DFT results

BaAl₄Ge₂Si (P4/mmm) / GGA-PBEsol / formation energy -0.20 eV/atom
LuMgPO (R-3m) / PBEsol+D3(BJ) / effective mass of electrons 0.33 mₑ
Lu₂NS (R3m) / GGA-PBEsol / directionally averaged resistivity–mean free path product 17.55 10⁻¹⁶ Ω m² / ab-plane ρ × λ 13.33 10⁻¹⁶ Ω m² / ρ_0λ along c 47.84 10⁻¹⁶ Ω m² / Voigt-Reuss-Hill Poisson ratio ν_VRH 0.214 / polycrystalline longitudinal elastic wave velocity v_l 5.066 km s⁻¹ / transverse acoustic velocity v_T in polycrystalline form 3.054 km s⁻¹
dinickel orthosilicate spinel, biaxially strained by +3% in the (111) plane, cell otherwise fixed / TPSS / net magnetization 0.57 Bohr magnetons per atom
KLiO (F4̄3m), in the LiAgO lattice / LDA / minimum optical phonon frequency ω_min at the Γ point (imaginary modes negative) 272.5 1/cm
TiVSi (P4/nmm) / optB88-vdW / DOS within ~0.2 eV of E_F 0.560 states/eV per atom
ZrAu₄Zn₃ (P4/mmm) / GGA-PBEsol / V/N 16.5 Å^3/atom
Cu₂VTe₂S₂ (Cmm2) / optB88-vdW (remark: doubtful: it includes the strain energy of another functional's geometry) / formation energy -0.41 eV/atom
SrZrSeO₆ (P312), in the SrZrTeO₆ lattice / evGW0@r2SCAN / calculated direct band gap 4.248 eV
InBiO4 (Cmmm) / r²SCAN / lattice parameter along the a axis 6.794 Å / cell parameter along the b axis 7.052 Å / lattice parameter c 3.346 Å / crystal density 8.033 g/cm³ / mean nearest-neighbour distance 2.102 Å / average distance d_avg from Bi to the 6 nearest atoms 2.117 Å
Tl2ZnSiTe4 (I-42m) / r2SCANh+SOC / V/N 31.2 Å^3/atom
CuSbSiTe₄ (I4̄) / GGA-PBEsol / minimum optical phonon frequency ω_min at the Γ point (imaginary modes negative) 40.57 1/cm
Ga4Sb3P (P-43m) / HSE06 / formation energy -0.27 eV/atom
AuPd (Pmmn), in the AuCu lattice / PBEsol+DMFT / largest paramagnetic-state d-shell local moment at long times 0.045 μB / largest instantaneous d-electron local moment 0.652 μB / quasiparticle mass renormalisation 1.065
zinc-blende SiGe (F-43m), at 3 GPa / HSE06 / calculated band gap 1.08 eV [experiment: Si0.5Ge0.5 (alloy, amorphous): optical gap 1.43 eV (film, hydrogenated a-Si,Ge:H, about 50 at.% Ge, magnetron sputtered, Tauc plot)]
silicon(IV) oxide (C2), -2.4% equibiaxial strain in (010) / non-SCC DFTB (tight binding) (remark: without LO-TO splitting) / top zone-centre optical mode 1190 1/cm [experiment: unstrained SiO2 (rutile (stishovite), P42/mnm): highest zone-centre phonon 967 cm⁻¹ (Raman scattering)]
AlB2-type titanium diboride (P6/mmm) / r2SCAN+SOC / V/N 8.5 Å^3/atom [experiment: volume 8.55 Å³/atom (diffraction)]
B2 ZnMn / vdW-DF / DOS within ~0.2 eV of E_F 0.620 states/eV per atom / Fermi velocity averaged over the Fermi surface 3.371 10⁵ m/s / spin polarization around the Fermi energy -8.33 % / largest on-site spin moment 3.131 μB [experiment: Mn0.50Zn0.50 (alloy, β1, CsCl type, Pm-3m): ordered moment 3.4 μB (for Mn, canted, total Mn moment, neutron diffraction)]
Cd₂SiTe₄ (I4̄2m) / r2SCAN+D3(BJ)-ATM / calculated band gap 1.93 eV
YHfZr₂N (P4/mmm) / GGA-PBEsol / ab-plane ρ × λ 9.754 10⁻¹⁶ Ω m² / ρ_0λ along c 12.36 10⁻¹⁶ Ω m² / Voigt-Reuss-Hill Poisson ratio ν_VRH 0.287 / polycrystalline longitudinal elastic wave velocity v_l 5.047 km s⁻¹ / transverse acoustic velocity v_T in polycrystalline form 2.759 km s⁻¹ / Θ_D (elastic) 342.6 K
NaClF₂ (P6₃/mmc) / WC / calculated band gap 2.52 eV
InGeTe (R3̄m) / rVV10 / bulk modulus B 29 GPa
EuVNiAs2 (I-4m2) / PBEsol+U / DOS within ~0.2 eV of E_F 0.575 states/eV per atom / spin polarization around the Fermi energy 66.69 % / largest on-site spin moment 6.736 μB
barium aluminum tantalate (Fm3̄m) / LDA (remark: doubtful) / hole effective mass m_h* harmonically averaged over directions 1.201 mₑ